Computed values

We ran r2SCAN+rVV10 on the (100) surface of orthorhombic LaScO3 (space group Pnma) and found that its surface energy is 1.46 J/m2.
When CsPO3 (space group P21/c) is calculated with r2SCAN+rVV10, the E_f is -2.50 eV atom⁻¹. Measurements on it find a formation enthalpy of -1241 kJ/mol (298.15 K, National Bureau of Standards evaluation).
We ran DFT-r2SCAN on the (11-23) surface of TiPtGa (space group P63/mmc) and found that its WF is 4.17 eV.
We ran rev-vdW-DF2 on the (001) surface of As3Se2 (space group C2/m) and found that its E_vac − E_VBM is 5.11 eV.